[SevenNet-l3i5 (machine-learned potential)] Hf6AgSb2 (hafnium silver antimonide) [P-62m, hexagonal]: formation energy = -0.29 eV/atom
[hybrid DFT (HSE06)] ordered In0.2Al0.8As0.8Sb0.2 [R3m, rhombohedral]: formation energy = -0.47 eV/atom
[PET-OMat-S (machine-learned potential)] Zr2Pd4ZnAl intermetallic [P-3m1, trigonal]: formation energy = -0.75 eV/atom
[MACE-MPA-0+D3(BJ) (machine-learned potential)] ZrSn3S7Se [Pm, monoclinic]: formation energy = -0.77 eV/atom
[DFT-PBEsol] Sc2CoSi2 (scandium cobalt silicide) [P4/mbm, tetragonal]: formation energy = -0.82 eV/atom
[hybrid DFT (HSE06)] RaSrCdSb2 [Cmc21]: formation energy = -0.98 eV/atom
[DFT (r2SCAN)] Ca2YLu3O8 (calcium yttrium lutetium oxide) [Cm, monoclinic]: formation energy = -3.67 eV/atom
[DFT (LDA)] Ga2Al2NP3 [R3m, rhombohedral] (remark: doubtful: it includes the strain energy of another functional's geometry): formation energy = -0.54 eV/atom
[hybrid DFT (HSE06)] Mg2TiAu3 intermetallic [P4/mmm, tetragonal] (remark: doubtful: it includes the strain energy of another functional's geometry): formation energy = -0.53 eV/atom
[PET-MAD-S 1.6 (machine-learned potential)] Mg2AgInSe4 (magnesium silver indium selenide) [I-42m, tetragonal]: formation energy = -0.99 eV/atom
[hybrid DFT (HSE06)] Pd2Au2Ag3 intermetallic [C2/m, monoclinic] (remark: doubtful: it includes the strain energy of another functional's geometry): formation energy = -0.14 eV/atom
[PET-OMat-S (machine-learned potential)] Sc2Pd2Sn [P4/mbm]: formation energy = -0.87 eV/atom
[hybrid DFT (HSE06)] AgIn8 intermetallic [I4/mmm, tetragonal] (remark: doubtful: it includes the strain energy of another functional's geometry): formation energy = 0.01 eV/atom
[r2SCAN+SOC] Be2Hf [P6/mmm] (remark: doubtful: it includes the strain energy of another functional's geometry): formation energy = -0.20 eV/atom
[PET-OMat-S (machine-learned potential)] SrRh2SiGe [P4/nmm]: formation energy = -0.77 eV/atom
[hybrid DFT (HSE06)] Ag3In [I4/mmm] (remark: doubtful: it includes the strain energy of another functional's geometry): formation energy = -0.06 eV/atom
[DFT (r2SCAN)] Ba3TaNbCrO9 [P3m1, trigonal]: formation energy = -3.11 eV/atom
[r2SCAN+D3(BJ)-ATM] Cu2RhSe4 [P2/m]: formation energy = -0.32 eV/atom
[TM] KAgReBrCl5 [P1, triclinic] (remark: doubtful: it includes the strain energy of another functional's geometry): formation energy = -0.91 eV/atom
[DFT (LDA)] TiCu3Ni2 [R3m]: formation energy = -0.10 eV/atom
[DFT-PBEsol] Co5Cu7 intermetallic [Cmmm, orthorhombic]: formation energy = 0.13 eV/atom
[DFT (r2SCAN)] Sn2Te2Se [R-3m, rhombohedral], 2D slab, 1L nanosheet (remark: doubtful: it includes the strain energy of another functional's geometry): formation energy = -0.27 eV/atom
[vdW-DF-cx] ZrAg4 intermetallic [Immm, orthorhombic] (remark: doubtful: it includes the strain energy of another functional's geometry): formation energy = -0.05 eV/atom
[rev-vdW-DF2] Pd3In intermetallic [P63/mmc, hexagonal] (remark: doubtful: it includes the strain energy of another functional's geometry): formation energy = -0.42 eV/atom [lab value: Pd3In (I4/mmm): formation enthalpy -212.6 kJ/mol, or -0.5509 eV/atom (powder, 320 K, liquid-tin solution calorimetry)]